Calculated properties

- O6 Sc1 Sr2 Ta1 in P4/mmm: PBEsol elastic constant C33 355.9 GPa, elastic constant C44 84.43 GPa, ν (Hill average) 0.249, longitudinal acoustic velocity (polycrystalline average) 6.883 km/s, transverse acoustic velocity vT in polycrystalline form 3.981 km/s, Debye temperature from elastic constants 556.4 K
- lithium peroxide in P4₂/mnm: r2SCAN mean electronic dielectric constant ε∞ 2.448, zero-frequency electronic refractive index (directional average) 1.565, linear birefringence (e-ray index minus o-ray index) -0.140
- Ag2CdSnS4 in Pm, +4.5% uniaxial strain along [100]: PBEsol energy relative to the unstrained structure 8.905 meV/atom, σ (uniaxial, tension positive) 2.752 GPa
- Cl1 F1 Rb1 in I4/mmm: HSE06 unit cell dimension a 4.022 angstrom, lattice constant c 19.08 angstrom, mass density 3.010 g/cm^3, nearest-neighbor distance averaged over all atoms 2.431 angstrom, average distance d_avg from Rb to the 5 nearest atoms 2.839 angstrom
- Al3 Ga1 In1 Sb5 in R3m: PBEsol minimum optical phonon frequency ω_min at the Γ point (imaginary modes negative) 29.52 cm^-1
- Cd1 Hf1 N2 in I4₁/amd: PBEsol CBM effective mass 0.21 m_e
- Cs2 Pb2 Se4 Sr1 in C2/m, (001) in-plane biaxial strain of -1.5%: HSE06 calculated energy gap 1.68 eV
- stannite Cu2HgSnSe4 in I-42m: r2SCAN mean atomic volume 24.7 Å^3/atom [measured: volume = 24.25 Å³/atom (diffraction)]
- In2 Lu1 N5 Sc2 in Imm2: mBEEF (remark: doubtful: it includes the strain energy of another functional's geometry) formation energy from the elements -1.12 eV atom⁻¹
- Cu1 Pt1 in P4/mmm: r2SCAN DOS within ~0.2 eV of EF 0.934 states/eV per atom, ⟨vF⟩ 3.988 10⁵ m/s
- Au5 Ti1 in P6̄2m: HSE06 minimum optical phonon frequency ω_min at the Γ point (imaginary modes negative) 52.08 cm^-1
- Ir3 Ni1 Ru2 Sc6 in C2/m, uniaxial [010] strain of +2%: HSE06 calculated energy gap 0.00 eV
- Ag1 B1 S2 in I4̄2d: AFQMC cohesive energy 4.096 eV atom⁻¹
- Ag2 Cs1 K1 O4 in C2: MS2 (remark: doubtful) CBM effective mass 1.79 m_e
- Al1 Nb1 in Cmcm: HSEsol calculated energy gap 0.00 eV
- Cd4 Mg1 S2 Te3 in R3m: PBEsol mean atomic volume 29.9 Å^3/atom
- Sc2 V1 Zn1 in P4/mmm, constrained to the Sc₂NbZn lattice: HSE06 DOS within ~0.2 eV of EF 0.651 states/eV per atom
- S2 Se1 Y2 in C2/m: r2SCAN+D3(BJ) (remark: doubtful: it includes the strain energy of another functional's geometry) mixing enthalpy with respect to C2/m Y₂Se₃ and C2/m Y₂S₃ -2.524 meV/atom
- Au1 Ga2 La3 in P4/mmm, -2.25% biaxial strain parallel to (001), zero out-of-plane strain: PBEsol calculated energy gap 0.00 eV
- As2 Ba1 Pt2 Sr1 in P3̄m1: PBEsol mean atomic volume 24.2 Å^3/atom
- C1 Mo1 Ti1 in R3̄m: SevenNet-0 (machine-learned potential) (remark: doubtful: the cell is unstable against strain in DFT) elastic constant C44 52.24 GPa, ν (Hill average) 0.294, longitudinal acoustic velocity (polycrystalline average) 5.760 km/s, transverse acoustic velocity vT in polycrystalline form 3.110 km/s, Debye temperature from elastic constants 442.2 K
- Si2 Y1 Zn2 in P4/mmm: optB88-vdW mean atomic volume 17.7 Å^3/atom
- LaNiSiN in P4/nmm: LDA DOS within ~0.2 eV of EF 0.476 states/eV per atom
- K1 Li2 Na1 Te2 in P4mm: PET-MAD-S 1.6 (machine-learned potential) (remark: without LO-TO splitting) highest optical phonon frequency at Γ 346 cm^-1
- Ge1 Ni1 Sb1 in R3̄m: PBEsol mean atomic volume 18.9 Å^3/atom
- scandium digermanide in Cmcm: r2SCAN (remark: without LO-TO splitting) highest optical phonon frequency at Γ 270 cm^-1
- Ta3N5 in Cmcm, +0.75% biaxial strain in the (010) plane: PBEsol mean atomic volume 12.8 Å^3/atom [measured: unstrained Ta3N5 (Cmcm): volume = 12.73 Å³/atom (diffraction)]
- Ba1 Br1 Se1 in Immm: WC (remark: doubtful: it includes the strain energy of another functional's geometry) formation energy from the elements -1.86 eV atom⁻¹
- Co2 Fe1 N1 Ni1 in P4/mmm: SevenNet-0 (machine-learned potential) VRH shear modulus G 69.61 GPa, Hill Young's modulus EH 189.5 GPa, elastic constant C11 413.4 GPa, elastic constant C12 177.1 GPa, elastic constant C13 148.8 GPa, elastic constant C33 300.3 GPa
- Heusler YCu2In in Fm-3m: PET-OMAD-S (machine-learned potential) K0 90 GPa
- Au1 In1 Pd2 in P4/mmm: HSE06 (remark: doubtful: it includes the strain energy of another functional's geometry) formation energy from the elements -0.58 eV atom⁻¹
- N1 Ti6 in P3̄1m: GFN1-xTB (tight binding) (remark: without LO-TO splitting) highest optical phonon frequency at Γ 328 cm^-1